Computed values

Compound & Space group & Case & Functional & Remark & Result & measured \\
\hline
AuAgIn & #216 & - & GGA-PBEsol & - & elastic constant C44 1.24 GPa; Poisson's ratio (Hill average) 0.494; longitudinal speed of sound in a polycrystal 2.903 km/s & - \\
B2CSe & #160 & two-dimensional (2D) nanosheet, 3-layer slab & GGA-PBE & - & electron affinity 3.62 eV & - \\
BN (boron nitride) & #187 & two-dimensional (2D) nanosheet, 4-layer slab & rev-vdW-DF2 & - & cleavage energy 0.39 J/m2 & - \\
(001)-oriented Ir2SbAsS2 surface & #4 & 11.8 Å thick film & HSE06@PBE & - & computed smallest direct gap 1.027 eV & - \\
VOF (vanadium(III) oxyfluoride) & #59 & - & DFT-LDA & - & net moment 0.67 μB/atom & - \\
(11-20)-oriented LaCuGe surface & #194 & 4.3 Å thick film & GGA-PBEsol & - & mean distance to the nearest neighbour 2.564 Å; distance between the film's outermost nuclei 2.117 Å; shortest distance between two atoms 2.383 Å & - \\
YAlO3 & R-3c & - & SevenNet-l3i5 (machine-learned potential) & - & volume 10.4 Å³/atom & YAlO3 (P63/mmc): volume 12.34 Å³/atom (diffraction) \\
Bi2Sb4Te9 & - & two-dimensional (2D) nanosheet & PBE+D3(BJ) & - & ionization energy 5.10 eV & - \\
Mg2Sn2As3 & #160 & - & PET-OMAD-S (machine-learned potential) & - & energy of formation -0.23 eV/atom & - \\
CoPdSi2 & P21 & - & GGA-PBE & - & energy of formation -0.33 eV/atom & - \\
CsRb & - & (010) film, about 13 Å thick (on the ordered crystal's own axes), with Na for the outermost Cs & GGA-PBEsol & - & mean distance to the nearest neighbour 4.457 Å; height between the outermost atoms 7.948 Å; distance from a replaced site to the nearest atom of the rest of the film 4.266 Å & - \\
(010)-oriented Zn3S2Se surface & #44 & 11.6 Å thick film & PBEsol+U & - & electron affinity 3.70 eV & - \\
(010)-oriented WMo surface & #67 & 8.9 Å thick film & DFT-LDA & doubtful: it includes the strain energy of another functional's geometry & surface energy 3.42 J/m2 & - \\
(010)-oriented orthorhombic lead(II) fluoride surface & - & 5.8 Å thick film & r²SCAN & doubtful: it includes the strain energy of another functional's geometry & surface energy 0.42 J/m2 & - \\
Pb3Sn2S5 & #12 & sulfur-site antimony (site 1 of 3), site fraction 1/15 & r²SCAN & doubtful: the cells may differ in a second way, such as a distortion that only some of them made, so their differences needn't come from the stated change & lattice constant a 13.97 Å; lattice constant b 4.198 Å; lattice constant c 10.27 Å; mean distance from the doped site to its 6 nearest neighbours 3.041 Å; change in volume per atom 1.642 % & - \\
BaLaGaO4 & #19 & gallium-site germanium, site fraction 1/4 & GGA-PBE & - & substitution energy 1.75 eV & - \\